Simulation summary

WC run on ferroelectric NbLiO3 in #161 finished: mean atomic volume = 10.6 A^3/atom [expt.: volume = 10.55 Å³/atom (diffraction)]
PET-OMAD-S (machine-learned potential) run on TaMo3CN in Imm2 finished: mean atomic volume = 12.3 A^3/atom
PET-MAD-S 1.6 (machine-learned potential) run on wurtzite BP finished: mean atomic volume = 11.7 A^3/atom [expt.: BP (F-43m): volume = 11.68 Å³/atom (diffraction)]
LDA run on GaNi2Y2 in #71, (001) plane strained biaxially by +0.75% finished: mean atomic volume = 17.2 A^3/atom
SevenNet-0 (machine-learned potential) run on CsPS3 in Immm finished: mean atomic volume = 34.6 A^3/atom
rVV10 run on YCaSe2 in #166 finished: mean atomic volume = 25.3 A^3/atom
r²SCAN run on TaScBa2O6 in #123 finished: mean atomic volume = 14.1 A^3/atom
r²SCAN+rVV10 run on In2SSe2 in #109 finished: mean atomic volume = 32.9 A^3/atom
SevenNet-0 (machine-learned potential) run on K3H2Br in #164 finished: mean atomic volume = 28.1 A^3/atom
rev-vdW-DF2 run on RhNaSe2 in #166 finished: mean atomic volume = 20.4 A^3/atom
HSE06 run on Au3Mo in #59 (remark: doubtful) finished: mean atomic volume = 17.6 A^3/atom
PBEsol+D3(BJ) run on Na4H2O2BrCl in Pm finished: mean atomic volume = 14.9 A^3/atom
SevenNet-l3i5 (machine-learned potential) run on SnPdCa in #129 finished: mean atomic volume = 25.0 A^3/atom
HSE06 run on CaMg3 in #139 finished: mean atomic volume = 27.4 A^3/atom
PBEsol run on MnP-type VS, (001) plane strained biaxially by -1% finished: mean atomic volume = 12.8 A^3/atom [expt.: unstrained VS (Pnma): volume = 14.11 Å³/atom (diffraction)]
GFN1-xTB (tight binding) run on SiGe in Fmmm, at 2 GPa finished: mean atomic volume = 23.6 A^3/atom